Calculated properties

formula, symmetry, case, method, remark, result, observed
ordered WSe1.75Te0.25, P3m1, -2.4% biaxial strain parallel to (0001), GFN1-xTB (tight binding), -, lowest zone-center optical phonon frequency (negative if imaginary) 18.20 1/cm, -
Al4Ga2PAs5, Cm, -, DFT (PBEsol), -, hole conductivity effective mass (directional harmonic mean) 0.243 m0, -
β-cristobalite SiO2, I-42d, at 5 GPa, DFT (PBE), -, V/N 13 Å^3/atom, "SiO2 (P3221) at ambient pressure: volume 12.58 Å³/atom (298 K, diffraction)"
Zr5SiN8, I-4, -, HSE06@PBE, -, calculated band gap E_g 2.5 eV, -
PbGe7, Pmm2, -, PET-MAD-S 1.6 (machine-learned potential), -, isotropic shear modulus μ (Hill approximation) 32.13 GPa; Young's modulus (Voigt–Reuss–Hill average) 80.51 GPa, -
LaMn2Li3, P6/mmm, -2.4% uniaxial strain along [1-100], DFT (PBEsol), -, unit-cell parameter a 5.091 angstrom; c-axis length 4.887 angstrom; D_calc 4.014 g/cc; mean NN distance 2.706 angstrom; shortest La–neighbor distance in the first coordination shell 2.948 angstrom; longest center-to-vertex distance in the La coordination polyhedron 2.973 angstrom, -
MgCu2-type Al2La, -, -, DFT (LDA), -, DOS near E_F (about ±0.2 eV) 0.638 states/eV per atom; isotropic shear modulus μ (Hill approximation) 49.36 GPa; Young's modulus (Voigt–Reuss–Hill average) 120.7 GPa; elastic stiffness coefficient c11 149.2 GPa; elastic stiffness coefficient c12 34.10 GPa; elastic stiffness coefficient c44 44.54 GPa, C11 144 GPa
Ag2SrSi2, I4/mmm, external pressure of 4 GPa, LAK, -, DOS near E_F (about ±0.2 eV) 0.276 states/eV per atom, -
AlGaPAs, Cm, -, PET-OMat-S (machine-learned potential), -, V/N 22 Å^3/atom, -
Co7Zr4Ge6, Im-3m, +3.6% biaxial strain parallel to (111), DFT (r2SCAN), -, DOS near E_F (about ±0.4 eV) 0.529 states/eV per atom, -
NbZrPb2O6, P4/mmm, "+2% biaxial strain parallel to (001), zero out-of-plane strain", DFT (r2SCAN), -, DOS near E_F (about ±0.2 eV) 0.470 states/eV per atom; strain energy per atom 13.55 meV per atom; mean in-plane stress (negative in compression) 7.696 GPa, -
wurtz-stannite Cu2MgSiSe4, -, "ε_[100] = -4.5%, uniaxial", DFT (r2SCAN), -, calculated lowest direct bandgap 1.344 eV, -
BiSbI6, -, "isolated sheet, biaxial in-plane strain ε = +0.8%", DFT (PBEsol), -, lowest zone-center optical phonon frequency (negative if imaginary) 24.88 1/cm, -
GaBP2, P-4m2, using the InBP2 cell parameters, PBEsol+D3(BJ), -, lowest zone-center optical phonon frequency (negative if imaginary) 171.1 1/cm, -
SnSi4C, Cm, -, MACE-MPA-0 (machine-learned potential), -, lowest zone-center optical phonon frequency (negative if imaginary) 51.99 1/cm, -
HfSeTe, P3m1, external pressure of 2 GPa, r2SCAN+rVV10, -, V/N 26 Å^3/atom, -
Pb2Pd, I4/mcm, +3% biaxial strain parallel to (001), DFT (PBE), -, V/N 25 Å^3/atom, unstrained Pb2Pd (I4/mcm): volume 22.95 Å³/atom (diffraction)
Pd, Fm-3m, -, SCAN, -, DOS near E_F (about ±0.2 eV) 2.021 states/eV per atom; average band velocity magnitude at E_F 3.007 10⁵ m/s; isotropic shear modulus μ (Hill approximation) 43.35 GPa; Young's modulus (Voigt–Reuss–Hill average) 121.3 GPa; elastic stiffness coefficient c11 230.5 GPa; elastic stiffness coefficient c12 184.2 GPa, "shear modulus 50 GPa, Young's modulus 115 GPa (fcc, 293 K, static), C11 227.1 GPa (fcc, 298 K), C12 171 GPa (fcc, single crystal)"
C5Si3, P3m1, -, DFT (r2SCAN), doubtful: it includes the strain energy of another functional's geometry, E_f 0.5 eV atom⁻¹, -
Cd2Zn8S8TeSe, Pm, -, DFT (PBEsol), -, average electron effective mass 0.14 m0, -
NbHfSr2O6, P4/mmm, external pressure of 6 GPa, DFT (r2SCAN), -, relative volume change -3.060 %, -
SnCdO2, P2_1/m, -, DFT (r2SCAN), -, average electron effective mass 0.42 m0, -
wurtzite MgTe, -, "ε_[1-100] = +3%, uniaxial", r2SCAN+rVV10, -, average electron effective mass 0.19 m0, -
Ti2PtRh, P4/mmm, -, DFT (PBEsol), -, E_f -0.8 eV atom⁻¹, -
WP2, Cmc21, +0.5% biaxial strain in the (100) plane, DFT (PBE), -, V/N 15 Å^3/atom, unstrained WP2 (Cmc21): volume 14.64 Å³/atom (diffraction)
CoLiF4, P2_1/c, -, PBE+U, -, unit-cell parameter a 5.505 angstrom; lattice parameter b 4.741 angstrom; c-axis length 5.621 angstrom; cell angle beta (conventional cell) 114.6 °, "a = 5.447, c = 5.54 Å (Guinier X-ray powder diffraction, on the paper's own axes)"
LuYO3, P3m1, "P3m1-ordered, unlike-pair fraction 33%", rSCAN, doubtful: it includes the strain energy of another functional's geometry, E_f -3.9 eV atom⁻¹, -
ordered VSe0.5S0.5, Pmmn, -0.8% biaxial strain parallel to (010), DFT (PBE), -, DOS near E_F (about ±0.2 eV) 0.843 states/eV per atom, -
La2CoTiO6, Fm-3m, -, DFT (r2SCAN), not the ground state; doubtful: it includes the strain energy of another functional's geometry, E_f -3.1 eV atom⁻¹, -
WCuBa2O6, I4/mmm, -, PET-OMat-S (machine-learned potential), -, V/N 14 Å^3/atom, WCuBa2O6 (I4/m): volume 13.37 Å³/atom (diffraction)
orthorhombic Mo2C, -, "ε_[100] = +1.5%, uniaxial", PET-MAD-S 1.6 (machine-learned potential), -, "strain energy per atom 1.863 meV per atom; σ (uniaxial, tension positive) 3.070 GPa", -
RhNiBa3O6, R-3c, -, PBE+U, -, total magnetic moment per atom 0.1 μ_B/atom, -